Simulation summary

Compound & Symmetry & System & Functional & Remark & Result & measured \\
\hline
tetragonal ZnHgSiSe4 & I-4, no. 82 & V_Hg[0], 35-atom simulation cell, with respect to the elemental phases & PBEsol & doubtful: it includes the strain energy of another functional's geometry & ΔEf 2.4 eV & - \\
tetragonal NiPd2RuGe2 & P-4m2, no. 115 & V_Ge[0], 24-atom simulation cell, with respect to the elemental phases & r2SCAN & - & ΔEf 2.9 eV & - \\
tetragonal CsSeO4 & I41/amd, no. 141 & V_Cs[0], 24-atom simulation cell, with respect to the elemental phases & MACE-MPA-0 (machine-learned potential) & doubtful: it relaxed to a cell whose proportions differ from the given one's by over 8% & ΔEf 5.4 eV & - \\
tetragonal yttrium phosphate & - & V_P[0], 36-atom supercell & HSE06@PBE & - & calculated largest energy gap near the Fermi level 3.169 eV; calculated energy gap between occupied and unoccupied states 1.818 eV; total spin moment ms of the cell 5 μ_B; largest local magnetic moment (spin contribution) 0.814 μ_B & undoped YPO4 (I41/amd): optical gap = 8.55 eV (powder, 7 K, exciton peak in VUV luminescence excitation spectrum) \\
InN & F-43m & (110) surface, 3.5 Å film & revTPSS & - & EA 4.2 eV & InN (P63mc): electron affinity = 5.8 eV (approximate value) \\
trigonal NiPd5 & P-3m1, no. 164 & - & MEAM (force field) & - & elastic stiffness constant C44 45.89 GPa; isotropic Poisson ratio (VRH) 0.372; aggregate compressional wave velocity VP 4.800 km s⁻¹; aggregate shear-wave velocity VS 2.166 km s⁻¹; elastic-constant Debye temperature TD 300.2 K & - \\
rhombohedral ordered InP0.5Sb0.5 & R-3m, no. 166 & (11-20) facet, thickness t = 4.0 Å & PBE & - & electronic density of states near the Fermi level (within about 0.2 eV) 0.286 states/eV per atom & - \\
orthorhombic BAl2InSb2As2 & Amm2, no. 38 & - & PBEsol & - & formation energy referenced to the Amm2 phases of BAl3Sb2As2 and BIn3Sb2As2 14.77 meV/atom & - \\
monoclinic PdTiSi2 & P21/m, no. 11 & (010) facet, thickness t = 7.0 Å & LDA & - & WF 4.5 eV & - \\
monoclinic Pt5NiGeSi5 & Pm, no. 6 & - & SevenNet-0 (machine-learned potential) & - & G_Hill 17.02 GPa; Young's modulus (Voigt–Reuss–Hill average) 48.81 GPa; highest phonon frequency at q = 0 for the cell used in the calculation 370.1 1/cm & - \\
zinc-blende SiGe & F-43m & (110) surface, 9.9 Å film, hydrogen-capped & LAK & - & valence band maximum below the vacuum level 4.8 eV & - \\
trigonal Sn5SiGe6 & P3m1, no. 156 & - & rev-vdW-DF2 & - & elastic stiffness constant C33 89.71 GPa; elastic stiffness constant C44 24.61 GPa; isotropic Poisson ratio (VRH) 0.252; empirically predicted hardness HV 4.016 GPa & - \\
trigonal ZnCdSeTe & P3m1, no. 156 & - & PBEsol & - & atomic volume 28 A^3/atom & - \\
tetragonal Al2Ru & I4/mmm, no. 139 & (110) facet, thickness t = 4.5 Å & r2SCAN & - & WF 4.6 eV & - \\
Mg3SeTe2 & P63mc & (10-10) surface, 7.8 Å film & vdW-DF2 & - & EA 3.5 eV & - \\
trigonal MoNbS2Se2 & P3m1, no. 156 & I_S (next to 3 Mo), 1-in-8 doping, with -0.8% equibiaxial strain parallel to (0001) & PBE+D3(BJ) & - & electronic density of states near the Fermi level (within about 0.4 eV) 0.354 states/eV per atom & - \\
aluminum fluoride & - & sheet & r2SCAN & - & EA 1.4 eV & - \\
trigonal ZnCd2MgO4 & P3m1, no. 156 & Zn_i[0], 32-atom simulation cell, with respect to the elemental phases & PBEsol & - & ΔEf 0.6 eV & - \\
gamma''-iron mononitride & - & (110) facet, thickness t = 5.9 Å & PBEsol & doubtful & EA 5.1 eV & - \\
monoclinic PdNiPt6Si8 & Pm, no. 6 & - & r2SCAN & - & electronic density of states near the Fermi level (within about 0.4 eV) 0.250 states/eV per atom & - \\
trigonal Al2AsBi & P3m1, no. 156 & (11-20) facet, thickness t = 12.8 Å & PBE+D3 & - & calculated lowest direct bandgap 0.698 eV & - \\
monoclinic IrTeSe & Cm, no. 8 & - & LDA & doubtful: it includes the strain energy of another functional's geometry & formation energy referenced to the C2/m phases of IrTe2 and IrSe2 30.44 meV/atom & - \\
orthorhombic ordered Ta0.5Nb0.5O2 & Pmmm, no. 47 & - & r2SCAN & - & lattice parameter a 2.883 Å; lattice constant b 7.003 Å; c lattice constant 7.005 Å; crystal density 7.933 g/cm^3; average nearest-neighbor distance 2.006 Å; average distance from Nb to its 6 nearest neighbors 2.067 Å & - \\
rhombohedral MnCdSe2 & R3m, no. 160 & (11-20) facet, thickness t = 6.4 Å & PBE & - & average nearest-neighbor distance 2.531 Å; distance between the top and bottom atomic planes of the slab 4.705 Å; shortest interatomic distance d_min 2.469 Å & - \\
WB & C2/c & neutral B interstitial, 32-atom cell, B-rich & PBE & doubtful: it includes the strain energy of another functional's geometry & ΔEf 5.1 eV & - \\
monoclinic ordered Sb2Se1.5Te1.5 & Cm, no. 8 & - & SevenNet-0+D3(BJ) (machine-learned potential) & - & atomic volume 29 A^3/atom & - \\
GeSi9C2 & Cm & Al substituting for Si (site 4 of 9), 1 in 18 & PBEsol & doubtful: it relaxed to a cell whose proportions differ from the given one's by over 8% & substitution energy 0.4 eV & - \\
Zn5SeTe4 & R3m & (11-20) surface, 8.5 Å film & PBEsol & - & surface energy γ 0.3 J/m^2 & - \\
orthorhombic ordered ZrSi0.5Ge0.5 & Pmn21, no. 31 & (100) facet, thickness t = 5.7 Å & PBEsol & - & surface energy γ 1.9 J/m^2 & - \\
Mg2Mn2N & Cmmm & Cu substituting for Mn (12-fold site), 1 in 12 & PET-OMat-S (machine-learned potential) & - & substitution energy -1.1 eV & - \\
monoclinic PdCoTe4 & P2/m, no. 10 & biaxially strained by -1.6% in the (001) plane ({10-10} in parent hexagonal indices) & LDA & - & lattice parameter a 5.056 Å; lattice constant b 3.775 Å; c lattice constant 6.864 Å & - \\
Fe3Co2Pt & Cmmm & - & PBEsol & - & net magnetic moment μ 1.8 μB per atom & - \\